1. Ge9Si (I-4m2): DFT (PBE) ΔE_f 0.02 eV/atom
2. RbScNb2O6 (I-42m): DFT (PBEsol) ΔE_f -2.61 eV/atom
3. GeSiO4 (P2): DFT (PBE) ΔE_f -2.19 eV/atom
4. niobium tetratelluride (NbTe4) (P4/mcc): DFT (PBE) ΔE_f -0.32 eV/atom
5. Sr2NbPbO6 (P4/mmm): vdW-DF-C09 ΔE_f -2.62 eV/atom
6. TaCoGe2Si2 (R3m): DFT (PBE) ΔE_f -0.13 eV/atom
7. Ta2VN3 (P-6): DFT (PBE) ΔE_f -1.08 eV/atom
8. CoV2 (Fm-3m): SCAN ΔE_f 0.38 eV/atom
9. NbMo3Te8 (P-6m2): DFT (r2SCAN) (remark: doubtful: it includes the strain energy of another functional's geometry) ΔE_f -0.34 eV/atom
10. CoAl4 (I4/m): DFT (PBEsol) ΔE_f -0.16 eV/atom; vs measured: CoAl4 (phase not stated): formation enthalpy -38.5 kcal/mol, or -0.334 eV/atom (298 K)
11. SnHfSi2O8 (Cmmm): DFT (PBE) ΔE_f -2.40 eV/atom
12. ZrTa3Si4 (Pmmm): DFT (LDA) (remark: doubtful: it includes the strain energy of another functional's geometry) ΔE_f -0.35 eV/atom
13. In3Al2N5 (R3m): r²SCAN+SOC (remark: doubtful: it includes the strain energy of another functional's geometry) ΔE_f -0.57 eV/atom
14. orthorhombic GeS (Pnma): PET-OMat-S (machine-learned potential) (remark: doubtful: it includes the strain energy of another functional's geometry) ΔE_f -0.26 eV/atom; vs measured: formation enthalpy -69 kJ/mol (orthorhombic)
15. Bi8Te9 (R-3m): DFT (LDA) (remark: doubtful: it includes the strain energy of another functional's geometry) ΔE_f -0.19 eV/atom; vs measured: formation enthalpy -286.9 kJ/mol (powder, 298 K, EMF of concentration cells)
16. hexagonal WSi2 (P6222): DFT (PBEsol) (remark: doubtful: it includes the strain energy of another functional's geometry) ΔE_f -0.37 eV/atom; vs measured: WSi2 (I4/mmm): formation enthalpy -94.1 kJ/mol (298 K)
17. In2SeS (R3m): PBE+D3(BJ) ΔE_f -0.54 eV/atom
18. Sb2GeO5 (Imm2): vdW-DF2 (remark: doubtful: it includes the strain energy of another functional's geometry) ΔE_f -0.98 eV/atom
19. Zr3Al3C5 (P6_3/mmc): PET-OMat-S (machine-learned potential) ΔE_f -0.61 eV/atom
20. MgPb2Se2Te (Imm2): DFT (PBEsol) ΔE_f -0.64 eV/atom
21. Pb2TiNbO6 (Amm2): revPBE (remark: doubtful: it includes the strain energy of another functional's geometry) ΔE_f -2.06 eV/atom
22. ZnGeAs2 (P-4m2): PET-OMAD-S (machine-learned potential) ΔE_f -0.11 eV/atom; vs measured: ZnGeAs2 (I-42d): formation enthalpy -73.2 kJ/mol
23. Zn4GeSi3N8 (P-4): DFT (LDA) ΔE_f -0.96 eV/atom
24. inverse perovskite Ba3PbO: MACE-MPA-0 (machine-learned potential) ΔE_f -1.40 eV/atom